Formula, Space group, Case, Theory, Remark, Result, expt.
HfS6Sn2, -, "nanosheet, with the lattice vectors of Sn2PtS6", MACE-MPA-0 (machine-learned potential), without LO-TO splitting, highest Γ-point phonon frequency 316 cm-1, -
C4Hf2MoNb3, P3m1, with the lattice vectors of Ti2Nb3MoC4, GGA-PBEsol, -, DOS within ~0.2 eV of E_F 0.635 states/eV per atom, -
In7Ni4Rh2Sn, Pm, -, GGA-PBEsol, -, calculated electronic band gap 0.00 eV, -
Ag8Pb, I4/mmm, -, OFR2, doubtful, DOS within ~0.2 eV of E_F 0.231 states/eV per atom, -
zircon-type lanthanum orthovanadate, -, "+2% [100] uniaxial strain, lateral dimensions fixed", SevenNet-l3i5 (machine-learned potential), -, strain energy 2.991 meV per atom; stress along the uniaxial loading direction (positive for tension) 2.924 GPa, -
Pd5Ti3, P4/mmm, -, r2SCAN meta-GGA, -, formation energy -0.64 eV per atom, -
AgAl5Co4, P4/mmm, -, HSE06 hybrid DFT, -, calculated electronic band gap 0.00 eV, -
NaCl-type cadmium(II) telluride, -, "+1.5% equibiaxial strain in (111), other strain components zero", PET-MAD-S 1.6 (machine-learned potential), -, strain energy 4.414 meV per atom; mean in-plane stress σ_∥ (positive = tensile) 1.626 GPa, -
Hg4SSe2Te, C2, -, revPBE0, doubtful: it includes the strain energy of another functional's geometry, ΔE vs. P-4m2 order 0.592 meV per atom, -
STa4Te7, Pm, -, DFT-LDA, -, DOS within ~0.4 eV of E_F 0.554 states/eV per atom, -
STi2Zr, Cmcm, -, GGA-PBEsol, -, DOS within ~0.2 eV of E_F 0.686 states/eV per atom; modulus of rigidity (Hill average) 85.37 GPa; Young's modulus (Voigt–Reuss–Hill average) 215.5 GPa; polycrystalline Poisson's ratio ν (Hill average) 0.262; longitudinal wave speed c_L in a polycrystal 6.792 km/s; shear sound speed (polycrystalline) 3.858 km/s, -
NiPdSb2Yb2, P-4m2, -, SevenNet-l3i5 (machine-learned potential), without LO-TO splitting, highest Γ-point phonon frequency 131 cm-1, -
L12 LuPd3, -, -, rev-vdW-DF2, -, bulk modulus K 152 GPa, -
infinite-layer CaCuO2, -, sheared by +5.4% between the [001] and [100] axes, rMS-RPBEl, -, DOS within ~0.2 eV of E_F 0.176 states/eV per atom; average electron speed at the Fermi level 6.796 10⁵ m/s; strain energy 3.922 meV per atom; τ 1.997 GPa, -
Cd4HgS4Te, Cm, +1.6% isotropic strain within the (001) plane, mBEEF, -, calculated electronic band gap 0.69 eV, -
AgCu2Ni, P2/m, +1% isotropic strain within the (100) plane, SevenNet-0 (machine-learned potential), -, V/N 13.3 Å³/atom, -
Ag2CdSnS4, Ama2, on the lattice of Ag2ZnSnS4, HSE06 hybrid DFT, -, calculated electronic band gap 1.20 eV, -
HgS3Zn2, P1, -, EV93, -, direction-averaged hole mass m_h (harmonic mean) 0.623 m0, -
D019 Ni3Sn, -, +1% uniaxial strain parallel to [0001], MACE-MPA-0 (machine-learned potential), -, V/N 13.0 Å³/atom, unstrained Ni3Sn (P63/mmc): volume 12.89 Å³/atom (diffraction)
PdSi2Zr2, C2/m, -, r2SCAN meta-GGA, -, V/N 17.1 Å³/atom, -
SnH3Cl, Cmc21, at 1 GPa, rev-vdW-DF2, -, electron band mass 0.43 m0, -
GeS2 (germanium(IV) sulfide), I-42d, "+2% equibiaxial strain in (100), other strain components zero", DFT-LDA, -, strain energy 4.514 meV per atom; mean in-plane stress σ_∥ (positive = tensile) 1.587 GPa, -
Cu2Mg3Zn, Cmmm, -, GGA-PBEsol, -, DOS within ~0.2 eV of E_F 0.308 states/eV per atom, -
C5CrMo2W2, Amm2, "-4.5% equibiaxial strain in (001), other strain components zero", r2SCAN meta-GGA, doubtful, strain energy 136.6 meV per atom, -
Au2CuSn, Fm-3m, P = 4 GPa, optB88-vdW, -, V/N 17.8 Å³/atom, -
Al4CuMn3, Pmmm, -, SevenNet-l3i5 (machine-learned potential), -, V/N 12.7 Å³/atom, -
CGe3Sn4, P3m1, -, GFN1-xTB (tight binding), -, V/N 24.0 Å³/atom, -
Mn2Co2PdPt5Ni6, Fmm2, -, PET-OMat-S (machine-learned potential), -, formation energy -0.16 eV per atom, -
GaInNa2Te4, I-42m, -, r2SCAN meta-GGA, -, direction-averaged hole mass m_h (harmonic mean) 0.957 m0, -
CoFeGa2Mo2Re2, P-4m2, -, GGA-PBEsol, -, formation energy 0.04 eV per atom, -
Hg3Pt3Sc2Zr, Amm2, -, PET-OMAD-S (machine-learned potential), -, bulk modulus K 127 GPa, -
AgO8S2Sc, C2/m, -, MACE-MPA-0 (machine-learned potential), -, formation energy -1.89 eV per atom, -